Simulation summary

Task: estimate the r²SCAN result for In<sub>2</sub>SSnTe<sub>2</sub> [P3m1].
Answer: average volume per atom 28.8 Å³/atom

Q: What does r²SCAN give for Au<sub>8</sub>Pb<sub>2</sub>Sb [C2/m]?
A: The average volume per atom is 21.3 Å³/atom.

Task: estimate the GGA-PBEsol result for RbKPb2Sb2 [P3m1].
Answer: average volume per atom 38.4 Å³/atom

Q: What does r2SCAN+rVV10 give for GaMg<sub>4</sub>Sn<sub>5</sub> [P4/mmm] (+3% uniaxial strain along [110])?
A: The average volume per atom is 23.2 Å³/atom.

Task: estimate the r²SCAN result for Al<sub>2</sub>GaSb<sub>3</sub> [P3m1] (P3m1 order with 33% unlike pairs).
Answer: average volume per atom 29.3 Å³/atom

Task: estimate the r²SCAN result for IrV<sub>5</sub> [Cmmm] (+1.5% biaxial strain in the (100) plane).
Answer: average volume per atom 13.5 Å³/atom

Task: estimate the GGA-PBEsol result for BiGa [I4/m].
Answer: average volume per atom 25.3 Å³/atom

Q: What does PET-OMAD-S (machine-learned potential) give for Li<sub>3</sub>N [Pm-3m]?
A: The average volume per atom is 14.3 Å³/atom.
Experiment gives Li3N (P6/mmm) a volume of 11.36 Å³/atom (diffraction).

Task: estimate the r²SCAN result for S<sub>7</sub>SeSn<sub>3</sub>Ti [R3m] (-2% uniaxial strain along [0001]).
Answer: average volume per atom 23.1 Å³/atom

Q: What does rVV10 give for C16H8F6O6S2 [P-1] (at 1.5 GPa)?
A: The average volume per atom is 10.2 Å³/atom.
In experiments on C16H8F6O6S2 (P-1) at ambient pressure, the volume is 11.34 Å³/atom (100 K, diffraction).

Task: estimate the LC-ωPBE result for AgI<sub>6</sub>Na [P-1] (+0.75% biaxial strain in the (001) plane) (remark: doubtful: it relaxed to a cell whose proportions differ from the given one's by over 8%).
Answer: average volume per atom 48.7 Å³/atom

Q: What does rVV10 give for C<sub>22</sub>H<sub>10</sub>Cl<sub>4</sub>N<sub>2</sub> [P-1]?
A: The average volume per atom is 12.0 Å³/atom.
Experiment gives it a volume of 12.57 Å³/atom (174 K, diffraction).

Task: estimate the GGA-PBEsol result for In<sub>3</sub>Ti<sub>4</sub>V [I4/mmm] (+3% uniaxial strain along [100]).
Answer: average volume per atom 17.6 Å³/atom

Task: estimate the MACE-MPA-0 (machine-learned potential) result for Fe<sub>2</sub>P [I4/mcm].
Answer: average volume per atom 10.8 Å³/atom
When Fe2P (P-62m) is measured, the volume is 11.46 Å³/atom (295 K, diffraction).

Q: What does SevenNet-0 (machine-learned potential) give for Co<sub>2</sub>CuSn [Fm-3m]?
A: The average volume per atom is 13.1 Å³/atom.

Task: estimate the r²SCAN result for Al<sub>2</sub>Ga<sub>4</sub>PSb<sub>5</sub> [P3m1] (+2.25% uniaxial strain along [1-100]).
Answer: average volume per atom 27.8 Å³/atom

Task: estimate the r2SCAN+rVV10 result for Mn<sub>5</sub>O<sub>12</sub>V<sub>4</sub> [C2/c].
Answer: average volume per atom 11.0 Å³/atom

Q: What does GGA-PBEsol give for Au<sub>4</sub>Bi<sub>3</sub>Ga<sub>3</sub> [P3m1] (+1% biaxial strain in the (0001) plane)?
A: The average volume per atom is 23.1 Å³/atom.

Task: estimate the PET-OMAD-S (machine-learned potential) result for Ag<sub>4</sub>Ca<sub>5</sub>Pd [P4/mmm] (+1% uniaxial strain along [100]).
Answer: average volume per atom 23.5 Å³/atom

Q: What does PET-MAD-S 1.6 (machine-learned potential) give for AlInN<sub>5</sub>Sc<sub>3</sub> [R3m] (at 2 GPa)?
A: The average volume per atom is 10.8 Å³/atom.

Task: estimate the PET-MAD-S 1.6 (machine-learned potential) result for MoO<sub>6</sub>W [R3m] (-1.5% biaxial strain in the (0001) plane).
Answer: average volume per atom 13.9 Å³/atom

Q: What does GGA-PBEsol give for Nb<sub>5</sub>Sb [Cmmm]?
A: The average volume per atom is 17.9 Å³/atom.

Q: What does r2SCAN+D3(BJ) give for Sb<sub>3</sub>ScSe<sub>4</sub>Te<sub>2</sub> [Cm] (-3% uniaxial strain along [010])?
A: The average volume per atom is 28.6 Å³/atom.

Q: What does r²SCAN give for La<sub>2</sub>MgO<sub>6</sub>Si [R-3] (-1.2% biaxial strain in the (0001) plane)?
A: The average volume per atom is 10.8 Å³/atom.